{"compound": "tantalum titanium carbide Ta4TiC5", "space_group": "R-3m", "method": "r2SCAN+rVV10", "near-Fermi-level density of states (DOS, window half-width ≈ 0.2 eV) [states/eV per atom]": 0.275}
{"compound": "lanthanum iron zinc carbide LaFe2Zn2C", "space_group": "P4/mmm", "system": "at the lattice parameters of LaRu2Zn2C", "method": "mBEEF", "near-Fermi-level density of states (DOS, window half-width ≈ 0.2 eV) [states/eV per atom]": 0.653, "spin polarisation near the Fermi level [%]": -26.01, "maximum atom-resolved spin moment [μB]": 2.589}
{"compound": "Co2Pd2Cu intermetallic", "space_group": "I4mm", "method": "HSE06", "near-Fermi-level density of states (DOS, window half-width ≈ 0.2 eV) [states/eV per atom]": 0.358, "spin polarisation near the Fermi level [%]": -29.05, "maximum atom-resolved spin moment [μB]": 2.269}
{"compound": "SrCuSi", "space_group": "P63/mmc", "method": "r²SCAN", "near-Fermi-level density of states (DOS, window half-width ≈ 0.2 eV) [states/eV per atom]": 0.641}
{"compound": "NpAl2 intermetallic", "space_group": "Fd-3m", "method": "PBEsol", "near-Fermi-level density of states (DOS, window half-width ≈ 0.2 eV) [states/eV per atom]": 1.924, "spin polarisation near the Fermi level [%]": 69.24, "maximum atom-resolved spin moment [μB]": 3.799, "observed": "ordered moment = 1.5 μB (for Np, by neutron diffraction, on a polycrystal)"}
{"compound": "NbRh3 intermetallic", "space_group": "P6_3/mmc", "method": "r²SCAN", "near-Fermi-level density of states (DOS, window half-width ≈ 0.2 eV) [states/eV per atom]": 0.621, "shear modulus (VRH average) [GPa]": 139.6, "polycrystalline Young's modulus (Hill) [GPa]": 358.0, "elastic tensor component C11 [GPa]": 470.8, "elastic tensor component C12 [GPa]": 174.8, "elastic tensor component C13 [GPa]": 162.7}
{"compound": "NbW3Mo intermetallic", "space_group": "Fmm2", "system": "+3% uniaxial deformation along [010]", "method": "PBEsol", "near-Fermi-level density of states (DOS, window half-width ≈ 0.2 eV) [states/eV per atom]": 0.463, "tension-positive uniaxial stress [GPa]": 9.005}
{"compound": "Ba2Ca2ZnCu intermetallic", "space_group": "Amm2", "method": "HSE06", "near-Fermi-level density of states (DOS, window half-width ≈ 0.2 eV) [states/eV per atom]": 0.730}
{"compound": "MnFe2MgN", "space_group": "P4/mmm", "system": "+2% biaxial strain in the (001) plane", "method": "LDA+SOC", "near-Fermi-level density of states (DOS, window half-width ≈ 0.2 eV) [states/eV per atom]": 0.929, "maximum atom-resolved spin moment [μB]": 1.349, "maximum absolute local orbital moment [μB]": 0.035}
{"compound": "HfNbS3Te", "space_group": "P3m1", "system": "+0.75% uniaxial deformation along [1-100]", "method": "revTPSS", "remark": "doubtful", "near-Fermi-level density of states (DOS, window half-width ≈ 0.2 eV) [states/eV per atom]": 0.547}
{"compound": "MoCo", "space_group": "Pnma", "method": "LDA (VWN)", "near-Fermi-level density of states (DOS, window half-width ≈ 0.2 eV) [states/eV per atom]": 1.148}
{"compound": "Cu3CS4", "space_group": "I-42m", "system": "+1% uniaxial deformation along [001]", "method": "LDA", "remark": "doubtful: the average over energy may be far from the value at the Fermi level itself, and can even change the other way", "near-Fermi-level density of states (DOS, window half-width ≈ 0.2 eV) [states/eV per atom]": 0.631}